- tetragonal Mg$_3$Sc$_2$Au$_2$Zn [P-4m2]: SevenNet-l3i5 (machine-learned potential) lowest zone-center optical phonon frequency (negative if imaginary) 14.30 cm^-1
- trigonal Sc$_2$C [P-3m1], (0001) in-plane biaxial strain of +1%, no out-of-plane cell relaxation: DFT (r2SCAN) DOS within ~0.2 eV of E$_F$ 0.812 states/eV per atom, average Fermi velocity 2.179 10⁵ m/s, strain energy 2.889 meV atom⁻¹, average of the two in-plane principal stresses (tension taken as positive) 2.464 GPa
- monoclinic K$_2$RbSc$_3$S$_6$ [Cm]: DFT-PBEsol theoretical E$_g$ 1.7 eV
- monoclinic In$_3$Ga$_3$P$_5$Bi [Cm]: hybrid DFT (HSE06) directionally averaged hole effective mass (harmonic mean) 0.135 m0
- monoclinic Si$_5$C$_4$Ge [Cm]: PET-OMAD-S (machine-learned potential) lowest zone-center optical phonon frequency (negative if imaginary) 134.6 cm^-1
- trigonal Cu$_3$O [P-31m]: DFT-PBEsol electron-phonon resistivity at 300 K 26 uOhm cm
- rhombohedral Au$_2$PtZn$_4$ [R-3m]: rev-vdW-DF2 DOS within ~0.2 eV of E$_F$ 0.226 states/eV per atom
- α-Sr$_2$VO$_4$, (100)-plane biaxial strain: +1.6%: r²SCAN+D3(BJ)-ATM DOS within ~0.2 eV of E$_F$ 0.273 states/eV per atom, spin polarisation near the Fermi level 97.86 %, maximum site-projected spin moment 0.855 μB, strain energy 5.778 meV atom⁻¹, average of the two in-plane principal stresses (tension taken as positive) 4.336 GPa
- orthorhombic Cs$_2$AgAs [Cmcm]: r²SCAN+D4 cell volume per atom 36 Å3/atom
- tetragonal AgCd$_2$GaTe$_4$ [I-42m], (001)-plane biaxial strain: +1%: PET-OMAD-S (machine-learned potential) strain energy 0.896 meV atom⁻¹, average of the two in-plane principal stresses (tension taken as positive) 0.434 GPa
- Sb2Se2Te [R3m], -1% uniaxial strain along [0001]: rVV10 cell volume per atom 30 Å3/atom; vs experiment: unstrained Sb2Se2Te (R3m): volume = 28.79 Å³/atom (diffraction)
- monoclinic HfTeSe [C2/m], under 2 GPa: HSE06+D3(BJ) DOS within ~0.2 eV of E$_F$ 0.067 states/eV per atom
- monoclinic HgPb$_2$Cl$_4$ [C2/m]: DD-RSH-CAM theoretical E$_g$ 3.4 eV
- rhombohedral Li$_2$YO$_6$I [R-3]: mBEEF ΔE$_f$ -2.1 eV/atom
- Zn3Ta2O8 [Cmce]: DFT-PBEsol elastic Debye temperature θ$_D$ 348.4 K
- rhombohedral Au$_4$CaSb$_2$ [R-3m]: DFT (r2SCAN) ΔE$_f$ -0.3 eV/atom
- monoclinic HfZrTiSe$_5$S [Cm]: HSE06+D3(BJ) ΔE$_f$ -1.5 eV/atom
- c-BAs, ε_[110] = +0.8%, uniaxial: mBEEF theoretical E$_g$^dir 3.611 eV; vs experiment: unstrained BAs (F-43m): smallest direct gap = 4.12 eV (298 K, ellipsometry)
- CsRbCdSnCl6 [R3]: DFT-PBEsol cell volume per atom 30 Å3/atom
- hexagonal AgCuGa$_2$O$_4$ [P-6m2], (0001)-plane biaxial strain: -2.4%: DFT-PBEsol strain energy 12.86 meV atom⁻¹, average of the two in-plane principal stresses (tension taken as positive) -7.885 GPa
- rhombohedral MnHfBr$_6$ [R-3]: WC theoretical E$_g$ 1.9 eV
- Li2GaVO4 [I-4]: r²SCAN+SOC total magnetic moment per atom 0.2 μ_B/atom
- TeSe3O12 [P2]: WC theoretical E$_g$ 1.0 eV
- triclinic MnCr$_2$Se$_4$ [P-1]: DFT-PBEsol cell volume per atom 18 Å3/atom
- hexagonal Pt$_2$B [P6$_3$/mmc], applied [0001]–[11-20] shear of +3.38%: hybrid DFT (HSE06) theoretical E$_g$ 0.0 eV
- antifluorite Ca$_2$Ge, (001)-plane biaxial strain: +1.5%: hybrid DFT (HSE06) theoretical E$_g$ 1.0 eV
- tetragonal HfV$_3$Pt$_4$ [I4mm]: DFT (r2SCAN) theoretical E$_g$ 0.0 eV
- trigonal SnC [P3m1], (0001)-plane biaxial strain: +1.6%: DFT-PBEsol theoretical E$_g$ 0.7 eV
- monoclinic CuAlSTe [Cc], (001)-plane biaxial strain: +2%: DFT-PBEsol cell volume per atom 22 Å3/atom
- tetragonal SrHfAu$_2$ [P4/mmm]: OFR2 DOS within ~0.2 eV of E$_F$ 0.701 states/eV per atom
- wurtzite GaP, under 1 GPa: SevenNet-0 (machine-learned potential) cell volume per atom 21 Å3/atom; vs experiment: GaP (F-43m) at ambient pressure: volume = 20.24 Å³/atom (diffraction)
- orthorhombic Y$_2$NiZnSi$_2$ [Pmm2]: hybrid DFT (HSE06) theoretical E$_g$ 0.0 eV